DFT results

At the DFT-r2SCAN level, Mg2ZrCr (P4/nmm) shows an atomic volume of 20.3 Å³ per atom.
According to DFT-r2SCAN, Zr₄CrO₈ (P2₁2₁2) has a maximum atomic magnetic moment μ_max of 2.68 Bohr magnetons, a magnetization of 0.00 T, a magnitude of the spin polarisation P at the Fermi energy of 0.00 % and an energetic preference for ferromagnetism over the lowest-lying alternative ordering of -563.7 meV per magnetic atom.
At the DFT-r2SCAN level, MgNb2Si (Pbcm) shows a calculated density of 5.43 g/cm^3, a signed distance to the hull of all other phases (positive above) of 82 meV/atom, a crystal binding energy relative to isolated atoms of 5.22 eV/atom and a D(EF) of 0.59 per eV per atom.
According to r2SCAN+U, Ti₂Zn₂O₅ (Cm) has a theoretical VBM–CBM gap of 0.00 eV.
According to r2SCAN+rVV10, IrSnS₄ (Pm) has a calculated density of 6.24 g/cm^3, a signed distance to the hull of all other phases (positive above) of 94 meV/atom and a crystal binding energy relative to isolated atoms of 4.33 eV/atom.
According to DFT-HSE06, Al₄GeO₈ (Cmm2) has an atomic volume of 9.2 Å³ per atom.
According to DFT-PBEsol, BeLa₂GeSiB (P6₃mc) has a calculated density of 5.96 g/cm^3, a signed distance to the hull of all other phases (positive above) of 126 meV/atom and a D(EF) of 0.60 per eV per atom.
At the DFT-r2SCAN level, NiHf₂Ge (P2₁/m) shows a bulk modulus of 153 GPa.
According to DFT-r2SCAN, RuNi₂Mg₅O₈ (I4/mmm) has a shear modulus of 116 GPa and a modulus of elasticity of 288 GPa.
At the DFT-r2SCAN level, Sn₄Mn₉Nb₅TiGe (I4̄) shows a formation energy from the elements of -0.12 eV/atom.
At the DFT-r2SCAN level, AlCaO₂ (Pbam) shows an atomic volume of 13.2 Å³ per atom.
According to r2SCAN+rVV10, TiAl₂Mn₅K₃O₁₆ (P1) (remark: the magnetic order is undecided) has a maximum atomic magnetic moment μ_max of 3.14 Bohr magnetons, a magnetization of 0.26 T and an energetic preference for ferromagnetism over the lowest-lying alternative ordering of -20 meV per magnetic atom.
According to DFT-r2SCAN, Ga₂ZnRh₃FeTi (Pmm2) has a calculated density of 9.49 g/cm^3, a signed distance to the hull of all other phases (positive above) of 59 meV/atom, a crystal binding energy relative to isolated atoms of 4.73 eV/atom and a D(EF) of 0.22 per eV per atom.
At the r2SCAN+rVV10 level, Ti₃CrSe₆S₂ (C2/m) shows a formation energy from the elements of -1.18 eV/atom.
At the DFT-r2SCAN level, NbRh₂NaO₆ (R3̄) (non-spin-polarized) shows a calculated density of 5.93 g/cm^3 and a crystal binding energy relative to isolated atoms of 5.32 eV/atom.
At the r2SCAN+rVV10 level, Na₆Cd₂O₈ (P6̄m2) shows a calculated density of 4.12 g/cm^3, a signed distance to the hull of all other phases (positive above) of 67 meV/atom and a crystal binding energy relative to isolated atoms of 3.20 eV/atom.
At the r2SCAN+U level, MoScO₄ (Pbcn) shows a formation energy from the elements of -2.79 eV/atom.
According to r2SCAN+U, V₇O₁₂ (R3c) has a bulk modulus of 171 GPa.
At the DFT-r2SCAN level, SiAs2Se5 (C2/m) shows an atomic volume of 26.9 Å³ per atom.
According to DFT-r2SCAN, the Tc₃Nb₅O₂₃ (0001) surface (R3) has a surface energy σ of 0.09 J/m^2.
According to DFT-r2SCAN, NiMn₂TiSc₄ (R3̄m) has a shear modulus of 40 GPa and a modulus of elasticity of 102 GPa.
When SnSe (Fm-3m) is measured, the volume is 27.27 Å³/atom (diffraction). According to r2SCAN+rVV10, SnSe (tin selenide) (R3̄m) has an atomic volume of 28.7 Å³ per atom.
As measured, VAs (Pnma) has a density of 6.28 g/cm³. According to DFT-r2SCAN, VAs (vanadium arsenide) (P6₃/mmc) has a calculated density of 6.25 g/cm^3, a crystal binding energy relative to isolated atoms of 4.32 eV/atom and a D(EF) of 0.298 per eV per atom.
According to r2SCAN+rVV10, Bi₂Li (C2/m) has a formation energy from the elements of -0.16 eV/atom.
At the r2SCAN+rVV10 level, TaFe₃Se₅ (P2₁) shows a formation energy from the elements of -0.52 eV/atom.
According to r2SCAN+rVV10, PdV₃Sb₃ (P3₁12) has a calculated density of 7.69 g/cm^3, a crystal binding energy relative to isolated atoms of 4.25 eV/atom and a D(EF) of 0.353 per eV per atom.
At the r2SCAN+rVV10 level, InF₂ (P2/m) (non-spin-polarized) shows an atomic volume of 15.7 Å³ per atom.
In experiments on VNi2 (Immm), the volume is 11.57 Å³/atom (diffraction). At the DFT-r2SCAN level, VNi2 (Cmcm) shows an atomic volume of 11.1 Å³ per atom.
Experimentally, ZrTiO4 (columbite-type (alpha-PbO2), disordered cations, Pbcn) has a bulk modulus of 144 GPa (ceramic, 300 K, high-pressure x-ray diffraction). According to DFT-r2SCAN, ZrTiO4 (C2/m) has a bulk modulus of 170 GPa.
At the r2SCAN+rVV10 level, Os₇Hg₆LiO₂₄ (P1̄) shows a calculated density of 10.78 g/cm^3, a crystal binding energy relative to isolated atoms of 4.38 eV/atom and a D(EF) of 0.081 per eV per atom.
At the r2SCAN+U level, Re₄Cu₃CaO₁₂ (Im3̄) shows a bulk modulus of 237 GPa.
At the r2SCAN+rVV10 level, MoThHgSe₆ (P2₁) shows a net spin moment of 0.00 μB per atom.